Experimentally, CoFe (Pm-3m) at ambient pressure has a volume of 11.66 Å³/atom (diffraction). We ran GGA-PBEsol on alpha′-CoFe (pressurized to 4.5 GPa) and found that its volume is 11 Å³/atom.
We ran GGA-PBE on Fe3GaC (Pm-3m, cubic) and found that its formation energy is -0.1 eV/atom.
When In2Al2P3As (Pm, monoclinic) is calculated with HSE, the calculated band gap is 1.7 eV.
We ran rigid-ion Morse (force field) on magnesium zirconate (Cm, monoclinic) and found that its volume is 12 Å³/atom.
When TaW4CN4 (P-6m2, hexagonal) (biaxial ε∥ = +1%, (0001) plane) is calculated with PET-OMAD-S (machine-learned potential), the volume is 10 Å³/atom.
When AlB2As3 (P-3m1, trigonal) (pressurized to 1.5 GPa) is calculated with PBE+D3(BJ), the density of states within about 0.4 eV of the Fermi level is 0.332 states/eV per atom.
When ZrSi3O8 (C2) is calculated with GGA-PBEsol, the formation energy is -2.9 eV/atom.
We ran PW91 on CaPbHf2O6 (P4/mmm, tetragonal) and found that its calculated smallest direct gap is 3.099 eV.